Crystal, Space group, Case, Theory, Remark, Maximum zone-center phonon frequency (no LO-TO splitting) [1/cm], experiment
SbAlSe3, R3m, -, r2SCAN+D3(BJ), without LO-TO splitting, 330, -
CsBaSrO6I, R3, -, DFT (PBEsol), without LO-TO splitting, 677, -
In3Ga2AlP6, P3m1, -, r2SCAN meta-GGA, without LO-TO splitting, 447, -
hexagonal Ni3In, -, -1.6% uniaxial deformation along [1-100], r2SCAN meta-GGA, without LO-TO splitting, 268, -
HgAlSeI, P3m1, -, SevenNet-0 (machine-learned potential), doubtful: it relaxed to a cell whose proportions differ from the given one's by over 8%; without LO-TO splitting, 424, -
Mg2Pd3In, R-3m, -, HSE06 hybrid DFT, without LO-TO splitting, 294, -
MgScPt, I4mm, fixed MgScNi cell, DFT (PBEsol), without LO-TO splitting, 314, -
AlBN2, P-4m2, +0.75% biaxial strain in the (110) plane, DFT (PBEsol), without LO-TO splitting, 933, -
NbTiC2, Pmmn, -, HSE06 hybrid DFT, without LO-TO splitting, 668, -
Ti3MoAl2, P-3m1, -, HSE06 hybrid DFT, without LO-TO splitting, 387, -
Sr4N2HCl, R-3m, -, PBE0, without LO-TO splitting, 775, -
CaScCu2Pb2, P-3m1, -, r2SCAN meta-GGA, without LO-TO splitting, 209, -
1T-PdSe2, -, at 4 GPa, optPBE-vdW, without LO-TO splitting, 220, "PdSe2 (orthorhombic puckered pentagonal layered, Pbca) at ambient pressure: highest zone-centre phonon = 271.5 cm⁻¹ (300 K, Raman)"
N, C2221, at 2 GPa, MACE-MPA-0+D3(BJ) (machine-learned potential), without LO-TO splitting, 2439, N2 (Pa-3) at ambient pressure: highest zone-centre phonon = 2328 cm⁻¹ (Raman)
HfCuIn, P63mc, -, HSE06 hybrid DFT, without LO-TO splitting, 211, -
B4PAs2Sb, R3m, "+1% (11-20) biaxial strain, out-of-plane dimension fixed", HSE06 hybrid DFT, without LO-TO splitting, 780, -